crystal; symmetry; case; functional; remark; result; experimental value
BiSbTe3; Cc; under 0.5 GPa pressure; DFT (PBE); -; "unit cell dimension a 11.52 Å; length of lattice vector b 8.091 Å; length of lattice vector c 7.806 Å; density ρ 6.835 g/cc; average nearest-neighbour interatomic distance 2.942 Å; shortest center-to-vertex distance in the Bi coordination polyhedron 3.013 Å"; -
CaCu5-type LaCo5; -; under 3 GPa pressure; DFT (PBEsol); -; "unit cell dimension a 4.887 Å; length of lattice vector c 3.913 Å; density ρ 8.898 g/cc; average nearest-neighbour interatomic distance 2.480 Å; shortest center-to-vertex distance in the Co coordination polyhedron 2.412 Å; distance from cobalt to the furthest atom in its first coordination sphere 2.443 Å"; "LaCo5 (CaCu5 type, P6/mmm) at ambient pressure: density = 7.983 g/cm³ (X-ray density); LaCo5 (P6/mmm) at ambient pressure: a = 5.109, c = 3.967 Å (293 K, time-of-flight neutron powder diffraction)"
spinel MgGa2O4; Fd-3m; at 1.5 GPa; DFT (PBEsol); -; "unit cell dimension a 8.342 Å; density ρ 5.212 g/cc; average nearest-neighbour interatomic distance 1.975 Å; shortest center-to-vertex distance in the Mg coordination polyhedron 1.965 Å; distance from magnesium to the furthest atom in its first coordination sphere 1.965 Å; relative change in volume ΔV/V_0 -0.824 %"; MgGa2O4 (spinel, Fd-3m) at ambient pressure: a = 8.278 Å, density = 5.298 g/cm³ (X-ray density)
Ag5CuSn2; Pm; uniaxial [010] strain of +2%; DFT (r2SCAN); -; "unit cell dimension a 7.838 Å; length of lattice vector b 4.777 Å; length of lattice vector c 7.852 Å; density ρ 9.593 g/cc; average nearest-neighbour interatomic distance 2.870 Å; mean transverse strain ε_trans -0.761 %"; -
Al2B2N3Sb; Amm2; at 6 GPa; DFT (PBEsol); -; "unit cell dimension a 2.889 Å; length of lattice vector b 7.508 Å; length of lattice vector c 9.724 Å; density ρ 3.768 g/cc; average nearest-neighbour interatomic distance 1.642 Å; shortest center-to-vertex distance in the B coordination polyhedron 1.430 Å"; -
ordered Ga1.5Al0.5NAs; P3m1; under 7.5 GPa pressure; DFT (PBE); -; "unit cell dimension a 3.524 Å; length of lattice vector c 11.91 Å; density ρ 5.367 g/cc; average nearest-neighbour interatomic distance 2.057 Å; shortest center-to-vertex distance in the N coordination polyhedron 1.868 Å; distance from nitrogen to the furthest atom in its first coordination sphere 2.096 Å"; -
Pd3NiGe2Si2; Pm; uniaxial [100] strain of -0.75%; DFT (PBE); -; "unit cell dimension a 5.555 Å; length of lattice vector b 3.527 Å; length of lattice vector c 6.178 Å; density ρ 7.947 g/cc; average nearest-neighbour interatomic distance 2.426 Å; shortest center-to-vertex distance in the Ni coordination polyhedron 2.404 Å"; -
ordered TiGe0.5Si1.5; C222; uniaxial [001] strain of +2.4%; DFT (PBE); -; "unit cell dimension a 4.858 Å; length of lattice vector b 8.633 Å; length of lattice vector c 8.577 Å; density ρ 4.665 g/cc; average nearest-neighbour interatomic distance 2.569 Å; shortest center-to-vertex distance in the Ge coordination polyhedron 2.577 Å"; -
Cs3NiGa4; Pmmn; -; DFT (PBE); -; "unit cell dimension a 7.425 Å; length of lattice vector b 13.84 Å; length of lattice vector c 6.043 Å"; -
Mg2CdCl6; C2/m; -; PBE+D3(BJ); -; "unit cell dimension a 19.00 Å; length of lattice vector b 3.686 Å; length of lattice vector c 6.232 Å; density ρ 2.986 g/cc; average nearest-neighbour interatomic distance 2.518 Å; interaxial angle β in the conventional cell 107.8 °"; -
PbFe2SnO6; P4/mmm; under 6 GPa pressure; DFT (PBEsol); -; "unit cell dimension a 3.764 Å; length of lattice vector c 7.517 Å; density ρ 8.321 g/cc; average nearest-neighbour interatomic distance 2.028 Å"; -
Pb2HfTiO6; P4mm; -1.5% biaxial strain in the (001) plane; DFT (LDA); -; "unit cell dimension a 5.503 Å; length of lattice vector c 4.225 Å; density ρ 9.562 g/cc; average nearest-neighbour interatomic distance 2.019 Å; shortest center-to-vertex distance in the O coordination polyhedron 1.765 Å; distance from oxygen to the furthest atom in its first coordination sphere 2.254 Å"; -
Hf2ZrS6; P-3m1; -0.75% biaxial strain in the (0001) plane; PBE+D3(BJ); -; "unit cell dimension a 3.583 Å; length of lattice vector c 17.27 Å; density ρ 5.538 g/cc; average nearest-neighbour interatomic distance 2.537 Å; shortest center-to-vertex distance in the Hf coordination polyhedron 2.533 Å; distance from hafnium to the furthest atom in its first coordination sphere 2.533 Å"; -
MoCrS2Se2; P3m1; biaxial ε_∥ = +1.2%, (0001) plane; rev-vdW-DF2; -; "unit cell dimension a 3.221 Å; length of lattice vector c 12.46 Å; density ρ 5.485 g/cc; average nearest-neighbour interatomic distance 2.407 Å; shortest center-to-vertex distance in the Mo coordination polyhedron 2.411 Å; distance from molybdenum to the furthest atom in its first coordination sphere 2.532 Å"; -
cubic magnesium germanide; -; -; DFT (r2SCAN); -; "unit cell dimension a 6.367 Å; density ρ 3.120 g/cc; average nearest-neighbour interatomic distance 2.757 Å"; a = 6.38 Å (antifluorite, 298 K), density = 3.091 g/cm³ (CaF2 type, X-ray)
BaYMn2O5; P4/mmm; uniaxial [001] strain of +1.2%; DFT (PBEsol); not the ground state; "unit cell dimension a 3.872 Å; length of lattice vector c 7.472 Å; density ρ 6.169 g/cc; average nearest-neighbour interatomic distance 2.101 Å; shortest center-to-vertex distance in the Mn coordination polyhedron 1.954 Å; distance from manganese to the furthest atom in its first coordination sphere 2.039 Å"; -
TiMo2ReS8; Pmm2; -; PBE+D3(BJ); -; "unit cell dimension a 3.186 Å; length of lattice vector b 11.67 Å; length of lattice vector c 5.524 Å; density ρ 5.520 g/cc; average nearest-neighbour interatomic distance 2.390 Å; shortest center-to-vertex distance in the Re coordination polyhedron 2.385 Å"; -
arsenic(III) sulfide; -; freestanding sheet; DFT (PBEsol); -; "unit cell dimension a 4.152 Å; length of lattice vector b 11.38 Å; average nearest-neighbour interatomic distance 2.267 Å; thickness between the outermost atoms 2.674 Å"; -
ordered Cd0.5Hg0.5Te; Pmc21; uniaxial [100] strain of +2.4%; DFT (r2SCAN); -; "unit cell dimension a 4.754 Å; length of lattice vector b 7.928 Å; length of lattice vector c 7.577 Å; density ρ 6.608 g/cc; average nearest-neighbour interatomic distance 2.841 Å; shortest center-to-vertex distance in the Cd coordination polyhedron 2.839 Å"; -
Ba2SnTiO6; P4/mmm; -; DFT (PBEsol); -; "unit cell dimension a 4.056 Å; length of lattice vector c 8.076 Å; density ρ 6.714 g/cc; average nearest-neighbour interatomic distance 2.160 Å; shortest center-to-vertex distance in the Ba coordination polyhedron 2.816 Å; distance from barium to the furthest atom in its first coordination sphere 2.908 Å"; -
NbTi3O8; Pmm2; biaxial ε_∥ = -2.4%, (010) plane; DFT (r2SCAN); -; "unit cell dimension a 3.765 Å; length of lattice vector b 6.243 Å; length of lattice vector c 8.733 Å; density ρ 2.948 g/cc; average nearest-neighbour interatomic distance 1.865 Å; shortest center-to-vertex distance in the Ti coordination polyhedron 1.797 Å"; -
TiVO4; Cm; -; DFT (PBE); -; "unit cell dimension a 12.12 Å; length of lattice vector b 3.750 Å; length of lattice vector c 6.539 Å; density ρ 3.798 g/cc; average nearest-neighbour interatomic distance 1.833 Å; interaxial angle β in the conventional cell 106.7 °"; -
PtCu5; P-3m1; -; DFT (PBEsol); -; "unit cell dimension a 2.607 Å; length of lattice vector c 12.45 Å; density ρ 11.63 g/cc; average nearest-neighbour interatomic distance 2.522 Å"; -
AgNS2; Imm2; under 4 GPa pressure; r2SCAN+D3(BJ); -; "unit cell dimension a 2.716 Å; length of lattice vector b 8.995 Å; length of lattice vector c 5.204 Å; density ρ 4.859 g/cc; average nearest-neighbour interatomic distance 1.767 Å; shortest center-to-vertex distance in the Ag coordination polyhedron 2.119 Å"; -
Ta3W2Pt5; P4/mmm; -2.25% biaxial strain in the (001) plane; DFT (PBEsol); -; "unit cell dimension a 2.697 Å; length of lattice vector c 20.83 Å; density ρ 20.68 g/cc; average nearest-neighbour interatomic distance 2.697 Å; shortest center-to-vertex distance in the Pt coordination polyhedron 2.697 Å; distance from platinum to the furthest atom in its first coordination sphere 2.851 Å"; -
Na2H3CO4F; P21/m; biaxial ε_∥ = +1%, (010) plane; DFT (r2SCAN); -; "unit cell dimension a 5.069 Å; length of lattice vector b 6.159 Å; length of lattice vector c 7.176 Å; density ρ 2.230 g/cc; average nearest-neighbour interatomic distance 1.362 Å; shortest center-to-vertex distance in the Na coordination polyhedron 2.334 Å"; -
Ba3Sn2Te7; I4/mmm; under 0.5 GPa pressure; DFT (PBEsol); -; "unit cell dimension a 5.541 Å; length of lattice vector c 27.89 Å; density ρ 5.984 g/cc; average nearest-neighbour interatomic distance 3.003 Å; shortest center-to-vertex distance in the Te coordination polyhedron 2.730 Å; distance from tellurium to the furthest atom in its first coordination sphere 3.138 Å"; -
PAsO4; Pnma; biaxial ε_∥ = -1%, (100) plane; r2SCAN+D3(BJ); -; "unit cell dimension a 8.376 Å; length of lattice vector b 4.984 Å; length of lattice vector c 7.045 Å; density ρ 3.837 g/cc; average nearest-neighbour interatomic distance 1.574 Å; shortest center-to-vertex distance in the P coordination polyhedron 1.479 Å"; PAsO4 (Pnma): a = 8.431, b = 5.023, c = 7.204 Å (diffraction, on the paper's own axes)
Sm2V12AlSi11; P-6m2; -; DFT (PBE); -; "unit cell dimension a 5.182 Å; length of lattice vector c 16.76 Å"; -
ordered In0.5Ga0.5AlO3; R3; uniaxial [0001] strain of +1.2%; DFT (PBEsol); -; "unit cell dimension a 5.010 Å; length of lattice vector c 13.50 Å; density ρ 5.678 g/cc; average nearest-neighbour interatomic distance 1.913 Å; shortest center-to-vertex distance in the In coordination polyhedron 2.076 Å; distance from indium to the furthest atom in its first coordination sphere 2.286 Å"; -
CsCl-type cesium auride; Pm-3m; under 6 GPa pressure; DFT (r2SCAN); -; "unit cell dimension a 3.959 Å; density ρ 8.825 g/cc; average nearest-neighbour interatomic distance 3.429 Å; shortest center-to-vertex distance in the Cs coordination polyhedron 3.429 Å; distance from cesium to the furthest atom in its first coordination sphere 3.429 Å; relative change in volume ΔV/V_0 -20.89 %"; CsAu (CsCl type, Pm-3m) at ambient pressure: a = 4.263 Å, density = 7.065 g/cm³
VTiCN; R3m; +1% uniaxial strain along [1-100]; DFT (PBEsol); -; "unit cell dimension a 2.966 Å; length of lattice vector c 14.46 Å; density ρ 5.677 g/cc; average nearest-neighbour interatomic distance 2.072 Å; shortest center-to-vertex distance in the Ti coordination polyhedron 2.099 Å; distance from titanium to the furthest atom in its first coordination sphere 2.123 Å"; -